Compound; Space group; Case; observed; Method; Remark; Calculated band gap E_g [eV]
TlRbH2; P4/mmm; -; -; vdW-DF-C09; -; 0.31
BiI; F-43m; -; BiI (C2/m): band gap 0.14 eV (ARPES on cleaved); DFT-HSE06; -; 0.00
rubidium tantalum niobium oxide (Rb2TaNbO6); P4/mmm, No. 123; at the lattice parameters of K2TaNbO6; -; PBE0@PBE; -; 4.19
chromium tungsten molybdenum nitride (Cr2WMoN4); Cm, No. 8; (100) in-plane biaxial strain of +2.4%; -; DFT-PBE; -; 0.00
InGa3SeS3; P3m1, No. 156; uniaxial strain ε = -2% along [0001]; -; rSCAN; -; 1.37
NbMoS3Se; P3m1, No. 156; (10-10) in-plane biaxial strain of +2.4%; -; DFT (LDA); -; 0.00
ordered Ga0.25Al0.75As; Amm2, No. 38; uniaxial strain ε = -3% along [100]; unstrained Ga0.25Al0.75As (alloy, F-43m): band gap 2.0 eV (300 K, indirect, Schottky barrier photoresponse); DFT (LDA); -; 0.87
indium aluminum oxide (InAlO3); R32, No. 155; +2.25% [0001] uniaxial strain, lateral dimensions fixed; -; optB88-vdW; -; 2.13
chalcopyrite silver aluminium selenide; I-42d, No. 122; +3% (110) biaxial strain, out-of-plane dimension fixed; unstrained AgAlSe2 (chalcopyrite, I-42d): band gap 2.55 eV; HSE06@PBE; -; 1.94
barium iron titanium oxide (BaFe2TiO6); R3, No. 146; -; -; DFT-HSE06; -; 3.06
strontium hafnium titanium oxide (Sr3HfTi2O9); P4/mmm, No. 123; (110) in-plane biaxial strain of -1.6%; -; DFT-r2SCAN; -; 2.26
O3-LiMoO2; -; -; -; LDA+U; -; 0.00
fluorite TiO2; Fm-3m; -; TiO2 (phase not stated): band gap 3.2 eV (pure); DFT (LDA); -; 1.05
potassium tin selenide (K2Sn2Se5); C2/c, No. 15; P = 4.5 GPa; -; HSE06@PBE; doubtful: the k-points may have missed a band edge, or a crossing of bands; 1.54
ordered Cd0.5Zn0.5S; P-3m1, No. 164; -; -; optB88-vdW; -; 1.04
CoIr2Si6; P-3m1; on the lattice of CoNi2Si6; -; DFT-PBEsol; -; 0.00